First-principles data

δ-AlO₂H [Pmn2₁]; r²SCAN+D4; bulk modulus 179 GPa [experiment: bulk modulus = 152 GPa (powder, static compression)]
B1 RbF; PET-MAD, harmonic, on a structure that the potential relaxed and DFT didn't; TO phonon at Γ 161 cm⁻¹ [experiment: zone-centre TO phonon = 156 cm⁻¹ (infrared reflectivity oscillator fit)]
rutile-type MnF₂; MS2; lattice constant a 4.881 Å; lattice constant c 3.312 Å [experiment: a = 4.873, c = 3.31 Å (tetragonal, distorted rutile)]
hexagonal AlTi₂N [P6₃/mmc]; BEEF-vdW; volume 13.2 Å³/atom
CuInTe2 [I-42d]; revTPSS; formation energy -0.16 eV/atom [experiment: formation enthalpy = -107.1 kJ/mol]
rhombohedral MnBi₂Te₄ [R-3m]; PBE0; isotropic shear modulus 11.7 GPa; isotropic Young's modulus 28.6 GPa; isotropic Poisson's ratio 0.220; elastic constant C11 62.6 GPa; elastic constant C12 19.2 GPa; elastic constant C13 6.6 GPa
double perovskite WCaSr₂O₆ [P2₁/c]; r2SCAN; volume 13.8 Å³/atom [experiment: volume = 13.84 Å³/atom (293 K, diffraction)]
cubic YbP [Fm-3m]; vdW-DF3-opt2; volume 21.6 Å³/atom [experiment: volume = 21.39 Å³/atom (diffraction)]
Al₂MnO₄ spinel; PBE+U; formation energy -2.97 eV/atom [experiment: formation enthalpy = -2100.4 kJ/mol (cubic, 298 K)]
tetragonal Cs₅P₅Se₁₂ [P-4]; AM05; formation energy -0.63 eV/atom
GaSb; PET-OMat, harmonic, on a structure that the potential relaxed and DFT didn't (remark: without LO-TO splitting); highest zone-center phonon 212 cm-1 [experiment: highest zone-centre phonon = 225.6 cm⁻¹ (zinc blende, Raman scattering)]
tetragonal ZnLa₂BaO₅ [I4/mcm], at the r2SCAN+D4 geometry; r2SCAN (remark: of the electrons alone, at long wavelengths); refractive index 2.11; birefringence 0.0292